Computed values

Formula; Symmetry; Method; Heat of formation [eV/atom]; lab value
rhombohedral SrBi2Te4; R-3m; r2SCAN+rVV10; -0.74; -
tetragonal AgAlTe2 (silver aluminium telluride); I-42d; r2SCAN+rVV10; -0.40; -
tetragonal LiHgAsO4; I-4; r2SCAN; -1.34; -
cubic Cu7Ge; Fm-3m; LDA; -0.01; -
triclinic Fe9Ti3O16; P-1; r2SCAN+U; -2.10; -
monoclinic CsDyW2O8; C2/c; r2SCAN+rVV10; -2.82; -
monoclinic In3SbTe3; Cm; r2SCAN+rVV10; -0.35; -
monoclinic Cu2MgSiTeSe3; Cm; r2SCAN+rVV10; -0.54; -
L21 ScPt2Sn; -; r2SCAN; -0.93; -
trigonal YHf2N3; P-3m1; r2SCAN; -1.96; -
monoclinic AuO; C2/m; r2SCAN; -0.08; -
tetragonal SrCa2Zn; P4mm; r2SCAN; -0.10; -
monoclinic Li2C2O4 (lithium oxalate); P21/c; r2SCAN; -1.72; formation enthalpy -1.782 eV/atom (powder, 298.15 K, solution calorimetry)
cubic ordered Mg0.25Cd0.75S; P-43m; HSE06+D3; -0.95; -
Ca2BeAsP; Cmc21; r2SCAN+rVV10; -1.10; -
tetragonal HgAs2; I4122; r2SCAN+D4; 0.03; -
triclinic La8Ga7CrO24; P-1; HSE06; -2.83; -
monoclinic Ca4GdO(BO3)3 (gadolinium calcium oxoborate); Cm; HSE06; -3.08; -
triclinic BiZn2VO6; P-1; HSEsol; -1.84; -
tetragonal Cd5OS4; I-4m2; HSE06+D3; -0.77; -
tetragonal Ir2TaGa; P4/mmm; r2SCAN; -0.64; -
cubic Mo3Ni3C; Fd-3m; r2SCAN; -0.04; -
orthorhombic Ra3Ti2O7; Fmm2; HSE06; -3.01; -
Ti2InN; P63/mmc; r2SCAN+rVV10; -1.26; -
monoclinic ScNi3As2; C2/m; LDA; -0.73; -
YGa7(BF4)8; I-42m; r2SCAN; -2.65; -
Zn2V4O9; C2/c; r2SCAN+U+rVV10; -2.27; -
Rb2Cr2O7; P-1; r2SCAN; -2.03; -
tetragonal Ba2Nb5O9; P4/mmm; r2SCAN+rVV10; -2.88; -
triclinic ordered AgIn0.0625Ga0.9375Se1.5S0.5; P1; HSE06; -0.59; -
LuRhSn; P-62m; r2SCAN; -0.92; -
AuInSe2; R-3m; r2SCAN+rVV10; -0.38; -